PmI3 in P6_3/mmc, no. 194 by HSE06 hybrid DFT (remark: 4f levels left out) → calculated E_g^dir 2.53 eV, calculated E_gap with SO coupling 2.47 eV
Sn(SO3)2 in Pa-3, no. 205, non-spin-polarized by r2SCAN meta-GGA → calculated E_g^dir 3.76 eV
Ba2P2S6 in P2_1/c, no. 14 by HSE06 hybrid DFT → calculated E_g^dir 4.28 eV, calculated E_gap with SO coupling 4.28 eV [measured: band gap = 4.3 eV (powder, 295 K, UV-vis diffuse reflectance)]
Cs2Zr(BO3)2 in R-3m, no. 166 by HSE06 hybrid DFT → calculated E_g^dir 5.19 eV, calculated E_gap with SO coupling 5.19 eV